At the r2SCAN level, AlCo22Zr6 [Fm-3m, #225] shows a net magnetic moment of 1.04 μB/atom.

At the HSE06 level, Au5SeS2 [C2/m] shows a calculated least direct gap of 2.04 eV.

At the PBE level, HgCdSe2 [I-42d] shows a calculated band gap of 0.00 eV.

According to PBEsol, zinc-blende MgSe has a net magnetic moment of 0.00 μB/atom.

At the r2SCAN+U level, Cl6CoCsMo [F-43m, #216] shows a net magnetic moment of 0.67 μB/atom.

At the r2SCAN+rVV10 level, Li2PdTe2 [P-3m1, #164] shows a largest atomic moment of 0.72 μB, a magnetisation of 0.00 T and a lead of parallel spins over the best other order of -81 meV per magnetic atom.

According to r2SCAN, Mn2Ni12P7 [P-6] has a density of 7.06 g/cm³, an energy above competing phases of 26 meV/atom, a cohesive energy of 4.63 eV/atom and a states at Fermi level of 0.47 per eV per atom.

According to r2SCAN, Cr2CuO12S2 [P-1, #2] has a density of 3.22 g/cm³, an energy above competing phases of 34 meV/atom, a cohesive energy of 4.49 eV/atom and a states at Fermi level of 0.16 per eV per atom.

According to r2SCAN, CaHf2O5 [Cc, #9] has a net magnetic moment of 0.00 μB/atom.

At the r2SCAN+U, with Eu²⁺ and U = 5 eV level, Eu3O8P2 [R-3m, #166] shows a band gap with the 4f electrons by r2SCAN+U of 3.22 eV.

At the r2SCAN+U level, Co3Li4MgO8 [R-3m, #166] shows a largest atomic moment of 0.95 μB, a magnetisation of 0.00 T and a lead of parallel spins over the best other order of -1 meV per magnetic atom.

At the r2SCAN+D4 level, ordered AuI0.5Br0.5 [C2/m, #12] shows a net magnetic moment of 0.00 μB/atom.

According to r2SCAN+rVV10, CoMnS2 [P-4m2, #115] (remark: the magnetic order is undecided) has a net magnetic moment of 0.50 μB/atom.

At the r2SCAN level, MnRh [Pm-3m] shows a density of 9.38 g/cm³, a cohesive energy of 4.75 eV/atom and a states at Fermi level of 0.81 per eV per atom.

According to r2SCAN, ScOI [Pmmn] has a density of 4.36 g/cm³ and a cohesive energy of 5.49 eV/atom.

According to r2SCAN, AsMnO2Ta [Cmcm, #63] has a formation energy of -1.81 eV/atom.

At the HSE06 level, F6Mn2Zn [C2/m, #12] shows a formation energy of -2.78 eV/atom.

At the r2SCAN level, Nb4RhSi [P4/mcc] (no spin) shows a formation energy of -0.41 eV/atom.

According to r2SCAN+rVV10, CsCl [P-6m2] has a density of 3.38 g/cm³, an energy above competing phases of 46 meV/atom and a cohesive energy of 3.34 eV/atom. In experiments on CsCl (CsCl structure, Pm-3m), the density is 3.99 g/cm³ (295 K). In experiments on CsCl (Pm-3m), the cohesive energy is 3.23 eV per atom.

According to r2SCAN+rVV10, cubic EuHfO3 has a net magnetic moment of 1.40 μB/atom.

At the PBE level, Na2O3Pt [C2/m, #12] shows a volume of 11.7 Å³/atom. In the lab, Na2O3Pt (C2/c) shows a volume of 11.23 Å³/atom (diffraction).

According to PBE, Ir3Mg [P63/mmc, #194] has a net magnetic moment of 0.00 μB/atom.

According to r2SCAN+rVV10, KP2Rh2 [I4/mmm, #139] has a density of 5.21 g/cm³, a cohesive energy of 4.76 eV/atom and a states at Fermi level of 0.263 per eV per atom.

At the r2SCAN+rVV10 level, AsMn2TeTl [P4/nmm, #129] shows a largest atomic moment of 4.09 μB, a magnetisation of 0.00 T, a size of the spin polarisation at Fermi level of 0.0 % and a lead of parallel spins over the best other order of -329.5 meV per magnetic atom.